At the r2SCAN+rVV10 level, PbYSr₂N (P4/mmm, No. 123) shows a bulk modulus of 61 GPa.

According to DFT (r2SCAN), Ti8C5 (R-3m) has a bulk modulus of 180 GPa.

According to DFT (PBEsol), Fe₂MnB(122) surface (Pnma, No. 62) has an E_surf of 3.27 J m-2.

At the r2SCAN+rVV10 level, Fe₂CuGeC₂O₄F₁₂ (C2/m, No. 12) shows a bulk modulus of 58 GPa.

At the r2SCAN+rVV10 level, TaAuO₄ (P2₁/c, No. 14) shows a mean atomic volume of 11.6 Å^3/atom.

At the r2SCAN+U level, FeCrO3 (C2/m) shows a volumetric mass density of 4.79 g/cm³ and a formation energy with respect to competing phases of 38 meV atom⁻¹. Experimentally, FeCrO3 (R-3c) has a density of 5 g/cm³.

According to OFR2, Fe4Co9Al3 (Pm-3m) has a volumetric mass density of 7.75 g/cm³ and a DOS at EF of 0.40 per eV per atom.

According to hybrid DFT (HSE06), Pb₄Sr₁₂Po₃Te₁₃ (R-3m, No. 166) has a calculated smallest direct gap of 1.10 eV.

According to r2SCAN+rVV10, OsSb2O7 (Pnma) has a mean atomic volume of 11.3 Å^3/atom.

According to r2SCAN+U, Fe₁₂NaRb₃O₂₀ (F23, No. 196) has a calculated electronic band gap of 2.65 eV.

According to r2SCAN+rVV10, zinc-blende CdSe (F-43m) has a heat of formation of -0.73 eV/atom. Measurements on CdSe (α, P63mc) find a formation enthalpy of -143.8 kJ/mol (298.15 K, second law evaluation, transpiration vapour pressure).

According to r2SCAN+rVV10, ZrOSe₂ (P2₁/m, No. 11) (no spin) has a calculated smallest direct gap of 0.36 eV.

At the a learned potential, on a structure that the potential relaxed and DFT didn't level, Li3WO5H (P-1) shows a mean atomic volume of the structure optimised with a machine-learned potential and not with DFT of 8.93 Å^3/atom, a formation energy from a machine-learning potential on its own relaxed structure without DFT relaxation of -2.161 eV/atom and a MLIP energy above competing phases (MLIP-relaxed structure, no DFT relaxation) of 59 meV atom⁻¹.

At the r2SCAN+DMFT at 600 K with a fixed double counting level, Pd₄MnH (P4/mmm, No. 123) shows a magnetic-ion character at the poorer band edge in DMFT, set to 0 if gapless or if a wide band determines the gap of 0.00 % and an average long-lived magnetic moment of the Mn atoms from DMFT of 4.27 μB.

At the DFT (r2SCAN) level, Mn₈Ti₅ (Cm, No. 8) shows a modulus of rigidity (G) of 71 GPa and a Young's modulus of 160 GPa.

According to DFT (r2SCAN), GeNbO (P21) has a mean atomic volume of 14.2 Å^3/atom.

According to DFT (r2SCAN), FeNa₃As₂(110) surface (Ibam, No. 72) has an E_surf of 0.49 J m-2.

According to hybrid DFT (HSE06), Fe₂CuTlSe₂S₂ (P2, No. 3) has a calculated smallest direct gap of 1.96 eV and a calculated Eg^SOC of 1.94 eV.

At the DFT (r2SCAN) level, Rh₅Ba₂B₄ (Fmmm, No. 69) shows a modulus of rigidity (G) of 77 GPa and a Young's modulus of 196 GPa.

At the DFT (r2SCAN) level, Zr₅B₄ (P-6m2, No. 187) shows a mean atomic volume of 14.7 Å^3/atom.

According to DFT (r2SCAN), Ti2W10Re3Mn (R-3m) has a heat of formation of -0.09 eV/atom.

According to DFT (r2SCAN), Sn₂CoSi₂ (P-3, No. 147) has a heat of formation of -0.14 eV/atom.

According to hybrid DFT (HSE06), SnCaN₂ (R-3m, No. 166) has a calculated smallest direct gap of 2.83 eV. In the lab, it shows a band gap of 2.3 eV (UV-vis diffuse reflectance).

At the DFT (r2SCAN) level, MnVY₂C₃ (C2/m, No. 12) shows an energy of the lowest non-ferromagnetic order relative to the ferromagnetic state of -112 meV per magnetic atom.